{"compound": "β-silicon nitride", "system": "(0001)-oriented surface, 4.4 Å slab", "method": "HSE06@PBE", "electron affinity [eV]": 4.15, "expt.": "Si3N4 (amorphous): electron affinity 2.1 eV"}
{"compound": "L10 FeNi", "space_group": "P4/mmm", "system": "(110)-oriented surface, 10.5 Å slab", "method": "GGA-PBEsol", "remark": "doubtful", "spin polarization near EF [%]": -61.40}
{"compound": "BiZnK", "space_group": "P4/nmm", "system": "(100)-oriented surface, 4.7 Å slab", "method": "GGA-PBEsol", "avg. NN distance rNN [Å]": 2.939, "height difference between the highest and lowest nuclei in the film [Å]": 2.854, "minimum interatomic distance [Å]": 2.763}
{"compound": "In2Al2N3P", "space_group": "Cm", "system": "(010) surface, 5.3 Å film", "method": "HSE", "ionization potential (IP) [eV]": 5.96}
{"compound": "4H-Ge", "space_group": "P63/mmc", "system": "(0001) surface, 6.7 Å film, hydrogen-capped", "method": "r²SCAN", "electron affinity [eV]": 3.69}
{"compound": "chalcopyrite copper aluminum disulfide", "space_group": "I-42d", "system": "(110)-oriented surface, 9.4 Å slab", "method": "HSE", "electron affinity [eV]": 3.84}
{"compound": "Al3P2As", "system": "(100) film, about 8 Å thick ({110} on the underlying cubic axes)", "method": "r²SCAN", "calculated bandgap energy [eV]": 1.62}
{"compound": "3R-gallium selenide", "system": "two-dimensional crystal, 2 layers thick", "method": "HSE06@PBE", "calculated direct gap Eg,dir [eV]": 2.279, "expt.": "GaSe (R3m): band gap 3.0 eV (film, doped, 2 layers, 77 K, Scanning tunnelling spectroscopy)"}